DFT results

Compound; Symmetry; Case; Theory; Mean atomic volume [Å³/atom]; measured
ordered Al₀.₈₇₅In₀.₁₂₅As; P-3m1; -; MACE-MPA-0 (machine-learned potential); 19; -
RhBaF₆; R-3m; -; DFT (r2SCAN); 14; -
In₄AuPdSr₂; Amm2; -; r²SCAN+rVV10; 25; -
Mn₃LaO₄; Pm-3n; -; DFT (PBEsol); 11; -
MnCr2SnO6; R3; -; rigid-ion Morse (force field); 11; -
LaCuO3; Pm-3m; at 16 GPa; DFT (LDA); 10; LaCuO3 (P4/mmm) at ambient pressure: volume 11.59 Å³/atom (diffraction)
AlIn₃N₂As₂; P3m1; -; MS0; 20; -
Ti₆C₃N₂; C2/m; (010)-plane biaxial strain: -1%; optPBE-vdW; 11; -
ZrSe₂; R-3m; -; rev-vdW-DF2; 26; -
CH₆F₆N₃As; R-3m; -; HSE06+D3(BJ); 10; -
Ti5Mo; Amm2; -; PET-OMat-S (machine-learned potential); 17; -
BiZn₂CdSb; P-3m1; (0001)-plane biaxial strain: -1%; PET-OMAD-S (machine-learned potential); 24; -